- Hf2MoCo6Al3 (P4/mmm, No. 123): MACE-MPA-0 (machine-learned potential) (remark: doubtful: it relaxed to a cell whose proportions differ from the given one's by over 8%) elastic constant C44 88.13 GPa, Poisson's ratio (Hill average) 0.326, longitudinal speed of sound in a polycrystal 5.576 km/s, transverse speed of sound in a polycrystal 2.835 km/s, elastic Debye temperature 399.6 K
- CsRb3P2F10 (Pmm2, No. 25): GGA-PBEsol volume 19.5 Å³ per atom
- 51R-SiC: GFN1-xTB (tight binding) calculated band gap 2.27 eV [experimental value: SiC (4H, P63mc): band gap = 3.3 eV]
- Zn3SeTe2 (C222, No. 21), -0.75% biaxial strain parallel to (001): GGA-PBEsol mean electron mass 0.06 electron masses
- LuTiTaO6 (P-31c, No. 163): GGA-PBEsol (remark: without LO-TO splitting) top optical phonon 748 cm⁻¹
- FePdSb (P4/nmm, No. 129), parallel (FM) spin order: GGA-PBEsol net moment 0.81 μB per atom
- InAl4P4Sb (R3m, No. 160): GGA-PBEsol volume 23.0 Å³ per atom
- SbSe2 (C2/m, No. 12), +2% biaxial strain parallel to (001): r²SCAN+D3(BJ) energy relative to the unstrained cell 3.310 meV/atom, mean in-plane stress, positive in tension 0.936 GPa
- B2PAs (I-42d, No. 122), +0.8% strain applied along the [001] axis: GGA-PBEsol mean electron mass 0.30 electron masses
- alpha-NbO2 (I4_1/a, No. 88): HSE volume 11.6 Å³ per atom [experimental value: volume = 11.72 Å³/atom (diffraction)]
- PbHgSeTe (Pmm2, No. 25): GGA-PBEsol density 6.934 g/cm³, mean distance to the nearest neighbour 2.787 Å, lattice constant a 4.509 Å, lattice constant b 4.824 Å, lattice constant c 6.765 Å, mean distance from the Pb site to its 4 nearest neighbours 3.019 Å
- YRh2GaSi (P4/nmm, No. 129): AM05 density of states within about 0.2 eV of the Fermi level 0.626 states/eV per atom
- InSc2Al4N7 (R3m, No. 160), -2% biaxial strain parallel to (0001): BEEF-vdW calculated band gap 1.55 eV
- AgCN (R3m, No. 160), +1% equibiaxial strain in (11-20), other strain components zero: mTASK mean electron mass 0.75 electron masses
- Zr3Ni4Ge4 (Immm, No. 71), shear strain of +3% between the [100] and [010] directions: AM05 density of states within about 0.4 eV of the Fermi level 0.446 states/eV per atom
- CsRbCdFeH6 (P3m1, No. 156), in the CsRbMgFeH6 lattice: r²SCAN (remark: doubtful) mean electron mass 1.60 electron masses
- TiW2NiSi4 (Pm), +2.4% uniaxial strain along [010], other dimensions held: r²SCAN mean distance to the nearest neighbour 2.408 Å, shortest distance from Ti to its first shell of neighbours 2.547 Å, longest distance from Ti to its first shell of neighbours 2.748 Å
- Sr4Sc2C (I41/amd), at 4.5 GPa: r²SCAN change in volume -15.40 %
- MoSbF6 (R-3): PBEsol+DMFT largest lasting moment of a d shell in the paramagnet 2.885 μB, largest instantaneous moment of a d shell 2.975 μB
- Pb2SnZnS4 (Pm): HSE lattice constant a 7.023 Å, lattice constant b 3.841 Å, lattice constant c 8.976 Å, density 5.246 g/cm³, mean distance to the nearest neighbour 2.502 Å, β of the conventional cell 108.2 °
- InGaSe2 (P4/mmm): HSE (remark: doubtful: it includes the strain energy of another functional's geometry) energy of formation -0.41 eV per atom
- Sc4CPb2 (I4/mmm, No. 139): r²SCAN energy of formation -0.81 eV per atom
- La2Au6Al (P-3m1), -0.8% uniaxial strain along [0001]: GGA-PBEsol volume 20.9 Å³ per atom
- TiNbMo5 (Fmm2, No. 42): MACE-MPA-0 (machine-learned potential) lowest optical phonon at the zone centre (negative if imaginary) 54.46 cm⁻¹
- ZnO (F-43m, No. 216), shear strain of +2.25% between the [110] and [001] directions: DD-RSH-CAM (remark: doubtful: differences from other cells or methods may come from unequal k-meshes, smearings or other settings) calculated band gap 3.18 eV [experimental value: unstrained ZnO (zinc blende, F-43m): band gap = 3.27 eV]
- CrCoPt2 (P4/mmm, No. 123), +1.5% biaxial strain parallel to (001): PBEsol+DMFT largest lasting moment of a d shell in the paramagnet 2.991 μB, largest instantaneous moment of a d shell 3.392 μB
- ordered ZrTe0.5Se0.5 (P-1, No. 2): PET-OMat-S (machine-learned potential) volume 22.4 Å³ per atom
- LuRhH6 (R-3m, No. 166): GGA-PBEsol (remark: without LO-TO splitting) top optical phonon 2018 cm⁻¹
- Rb2InH5 (P4/mmm, No. 123): GGA-PBEsol elastic constant C13 9.84 GPa, elastic constant C33 55.51 GPa, elastic constant C44 13.05 GPa, Poisson's ratio (Hill average) 0.221, longitudinal speed of sound in a polycrystal 3.212 km/s, transverse speed of sound in a polycrystal 1.922 km/s
- Sr2In6Ge (P-3m1, No. 164): MACE-MPA-0 (machine-learned potential) elastic constant C44 10.20 GPa, Poisson's ratio (Hill average) 0.393, longitudinal speed of sound in a polycrystal 2.690 km/s, transverse speed of sound in a polycrystal 1.129 km/s, elastic Debye temperature 124.4 K
- CrWB4 (P6/mmm, No. 191): LDA density of states within about 0.4 eV of the Fermi level 0.603 states/eV per atom, spin polarisation near the Fermi level 24.16 %, largest spin moment on one atom 0.876 μB
- Hf3ScBi2As2 (P3m1, No. 156): HSE volume 22.5 Å³ per atom